formula & space group & system & functional & calculated Eg [eV] & experimental value \\
\hline
TiTe2 & R3m & - & LDA & 0.0 & TiTe2 (P-3m1): band gap = 0 eV (metallic, no gap) \\
In4AlP2As3 & I-4m2 & (100) surface plane, 4.2 Å film & PBEsol & 1.6 & - \\
La3PTe2 & I4/mmm & - & r²SCAN & 0.0 & - \\
In4Al3GaP4As4 & P1 & - & HSE06@PBE & 1.7 & - \\
rock salt MgO & - & (001) surface plane, 4.2 Å film & r²SCAN & 4.0 & bulk MgO (rocksalt, Fm-3m): band gap = 7.5 eV (approximate value) \\
Cs2O & - & (11-20)-cut slab, about 8 Å thick, with K for the outermost Cs & HSE06@PBE & 1.7 & - \\
CuAl3 & R-3m & - & PBE & 0.0 & - \\
NaLiTa2O6 & R3 & - & GW (G0W0@PBEsol) & 4.9 & - \\